With DFT (PBE), we obtain for the Tb-Mn-Fe compound Tb2Mn11Fe6 (R-3m) a volume of 12.7 Å³ per atom.
With DFT-LDA, we obtain for ferroelectric NaNO2 (biaxially strained by -3.6% in the (100) plane, cell otherwise fixed) a theoretical smallest direct gap of 2.504 eV. Measurements on unstrained NaNO2 (Imm2) find an optical gap of 3.22 eV (77 K, optical absorption onset).
With DFT (PBE), we obtain for HgMgSeTe (R3m) a lowest optical phonon at the zone centre (negative if imaginary) of 27.39 cm⁻¹.
Calculations on orthorhombic NiGe (Pnma) (-1.5% uniaxial strain along [100]) with PET-OMat-S (machine-learned potential) yield an energy relative to the unstrained cell of 0.565 meV/atom and a uniaxial stress, positive in tension of -0.883 GPa.
With DFT (PBE), we obtain for calcium titanium cadmium antimonide (CaTiCd4Sb4) (P2/m) (uniaxial strain ε = +1.2% along [010]) a density of states within about 0.2 eV of the Fermi level of 0.390 states/eV per atom, a spin polarisation near the Fermi level of 73.30 % and a largest spin moment on one atom of 1.810 μB.
Calculations on beta-GaS (initialized in the P63/mmc phase) with PBE+D3(BJ) yield a density of 3.920 g/cm³, a mean distance to the nearest neighbour of 2.341 Å, a lattice constant a of 3.591 Å, a lattice constant c of 15.45 Å and a shortest distance from Ga to another atom of 2.341 Å. Experimentally, it has a density of 3.86 g/cm³ (298 K) and a = 3.586 Å (GaS type).
Calculations on yttrium aluminum nitride (Y6AlN7) (C2/m) with DFT (PBE) yield a hole mass (harmonic mean over directions) of 0.396 m_e, a shear modulus (Hill average) of 104.6 GPa, a Young's modulus (Hill average) of 257.0 GPa, a Poisson's ratio (Hill average) of 0.229 and a longitudinal speed of sound in a polycrystal of 7.308 km/s.
With DFT-LDA, we obtain for Mg3Zn5O8 (Imm2) (+0.75% biaxial strain in the (010) plane) an electron effective mass of 0.23 electron masses.
Calculations on rubidium potassium cadmium fluoride (RbKCd2F6) (Fm-3m) with r2SCAN meta-GGA yield a volume of 17.2 Å³ per atom.
Calculations on 1T-PdTe2 with BLYP yield a density of states within about 0.2 eV of the Fermi level of 0.527 states/eV per atom.
Calculations on lead titanium oxide (PbTiO3) (Pm-3m) (same cell size and shape as PbHfO3) with HSE06 hybrid DFT yield a theoretical smallest direct gap of 2.835 eV.
With PW91, we obtain for SnGe (F-43m) a density of states within about 0.2 eV of the Fermi level of 0.062 states/eV per atom.